DFT results

In the lab, ReB2 (hexagonal ReB2, P63/mmc) shows a bulk modulus of 360 GPa (synchrotron powder XRD in diamond anvil cell). Within r²SCAN, ReB<sub>2</sub> (P6<sub>3</sub>/mmc, #194) is found to have a bulk modulus K of 340 GPa. Within GGA-PBEsol, Zr<sub>6</sub>RuGa<sub>2</sub> (P-62m, #189) is found to have a bulk modulus K of 119 GPa. Zr<sub>4</sub>PbC<sub>2</sub>Se (P-6m2, #187) (on the lattice of Zr4SnC2Se) was studied in r²SCAN, where its bulk modulus K equals 149 GPa. Ti<sub>2</sub>CoPd (P4/mmm, #123) was studied in GGA-PBEsol, where its bulk modulus K equals 183 GPa. LaFAt<sub>2</sub> (R3m, #160) was studied in PET-MAD-S 1.6+D3(BJ) (machine-learned potential), where its bulk modulus K equals 27 GPa. Within GGA-PBEsol, MgPbSnTe<sub>3</sub> (P3m1, #156) is found to have a bulk modulus K of 47 GPa. Within GGA-PBEsol, BaLa<sub>5</sub>Se<sub>8</sub> (I-4, #82) (on the lattice of BaLa5S8) is found to have a bulk modulus K of 109 GPa. Within r²SCAN, CaTa<sub>7</sub>O<sub>9</sub> (P4/mmm, #123) is found to have a bulk modulus K of 237 GPa. Within GGA-PBEsol, RuAgCo<sub>2</sub>Al<sub>4</sub> (I4/mmm, #139) is found to have a bulk modulus K of 179 GPa. Within vdW-DF3-opt1, BaPbBr (R-3m, #166) is found to have a bulk modulus K of 31 GPa. Within PET-OMat-S (machine-learned potential), TaCu (Pm-3m, #221) is found to have a bulk modulus K of 185 GPa. CdSc4P4Se (R3m) was studied in PET-MAD-S 1.6 (machine-learned potential), where its bulk modulus K equals 66 GPa.